First-principles data

CsLiSe [Cmcm] by PBEsol0 → theoretical band gap 3.3 eV
Al3B2As5 [Imm2], on the lattice of Ga3B2As5 by HSE06 hybrid DFT → theoretical band gap 1.4 eV
UPtCu4 [F-43m] by HSE06 hybrid DFT → theoretical band gap 0.4 eV
D019 WIr3 [P63/mmc], (11-20) biaxial strain, ε = +1.6% by GGA-PBEsol → theoretical band gap 0.0 eV
wolframite-type nickel molybdate by GW (G0W0@r2SCAN) → theoretical band gap 2.7 eV [experimental value: band gap 1.7 eV (polycrystal, 295 K, optical reflectance edge)]
C4H6N6O3 [C2/c], (001) biaxial strain, ε = +1.2% by HISS → theoretical band gap 4.0 eV
Ga5AlN2P4 [P3m1] by HSE06 hybrid DFT → theoretical band gap 0.0 eV
SrCoAlO6 [P-31c] by PBEsol+DMFT → theoretical band gap 0.0 eV
Ag3InAl2Se6 [I-42d] by HSEsol → theoretical band gap 1.7 eV
BaSrCu2O8 [P1] by MN15 → theoretical band gap 4.1 eV
gray As [R-3m], -1% uniaxial strain along [1-100] by vdW-DF3-opt2 → theoretical band gap 0.0 eV [experimental value: unstrained As (amorphous): band gap 1.18 eV (300 K)]
TiCrP [P-62m], (0001) biaxial strain, ε = +1.6% by HSE06 hybrid DFT → theoretical band gap 0.0 eV
iridium tetrafluoride [Fdd2], at 7.5 GPa by HSE06 hybrid DFT → theoretical band gap 1.7 eV
C2H8N2 [P21/c], at 1 GPa by HSE06+D3 → theoretical band gap 5.9 eV
Zr2Nb2AlGa [I4mm] by r2SCAN meta-GGA → theoretical band gap 0.0 eV
Fe2As2O7 [P21/c] by PBEsol+DMFT → theoretical band gap 1.2 eV